HSE06 hybrid DFT gives MgCu₂SiTeS₃ (Pmn2₁) a calculated band-gap energy of 2.3 eV.
DFT (PBEsol) gives TaNi3Al2 (P4/mmm) a calculated band-gap energy of 0.0 eV.
In experiments on YTaN2O (alloy, Pnma), the band gap is 2.1 eV (diffuse reflectance). HSE06 hybrid DFT gives YTaN₂O (Pmc2₁) a calculated band-gap energy of 3.6 eV.
DFT-LDA gives the Mg₆Si₂N(111) surface (Fm3̄m) (4.9 Å thick film) a calculated band-gap energy of 0.0 eV.
HSE06 hybrid DFT gives the (100) surface of NbNi2Al5 (I4/mmm) (3.9 Å film) a calculated band-gap energy of 0.0 eV.
HSE06 hybrid DFT predicts that a film with its surfaces parallel to the (010) planes of PdNi₂P (around 8 Å in thickness, indices relative to the ordered structure's axes) has a calculated band-gap energy of 0.0 eV.
HSE06 hybrid DFT predicts that the MgAg₂GeO₄(100) surface (I4̄) (10.0 Å thick film) has a calculated band-gap energy of 2.1 eV.
MS2 predicts that CaMgAgGaSe₄ (I4̄) has a calculated band-gap energy of 1.7 eV.
DFT (PBEsol) gives the trivanadium tetrasulfide(110) surface (C2/m) (15.3 Å thick film) (remark: not the ground state) a calculated band-gap energy of 0.0 eV.
DFT (PBEsol) gives the MgZrCo(110) surface (Cmcm) (12.4 Å thick film) a calculated band-gap energy of 0.0 eV.
LAK gives Zr₄Se₂TeS₅ (Cm) a calculated band-gap energy of 0.7 eV.
HSE06 hybrid DFT gives Mg₂HgZnSe₄ (Cm) a calculated band-gap energy of 1.5 eV.
DFT-LDA gives Zr2CrN3 (Immm) a calculated band-gap energy of 0.0 eV.
r2SCAN+D3(BJ)-ATM+SOC predicts that the HfPdAgAl(110) surface (F4̄3m) (13.6 Å thick film) has a calculated band-gap energy of 0.0 eV.
r2SCAN meta-GGA predicts that the D019 Co₃Pt(0001) surface (P6₃/mmc) (4.1 Å thick film) has a calculated band-gap energy of 0.0 eV.
TM gives the Cs₂SnCl₂At₂(100) surface (I4/mmm) (11.1 Å thick film) a calculated band-gap energy of 2.1 eV.
HSE06 hybrid DFT predicts that VPd₂Au₂ (I4/mmm) has a calculated band-gap energy of 0.0 eV.
WC predicts that the (100) surface of CoNi4Cu5 (C2/m) (12.4 Å film) has a calculated band-gap energy of 0.0 eV.
HSE06 hybrid DFT gives the TaAlSi(0001) surface (P3₂12) (11.2 Å thick film) a calculated band-gap energy of 0.0 eV.
M06-SX gives AlGaGe₂S₆ (P312) a calculated band-gap energy of 2.5 eV.
r2SCAN meta-GGA gives the Sc₂ZnAl₂(100) surface (P4/mbm) (13.1 Å thick film) a calculated band-gap energy of 0.0 eV.
HISS gives GeSi₂O₆ (C2/c) a calculated band-gap energy of 7.8 eV.
HSE06 hybrid DFT gives ordered Sn₀.₂₅Si₀.₇₅O₂ (P4̄m2) a calculated band-gap energy of 5.6 eV.
HISS predicts that the (100) surface of AgHg2AlS4 (I-42m) (8.6 Å film) has a calculated band-gap energy of 2.9 eV.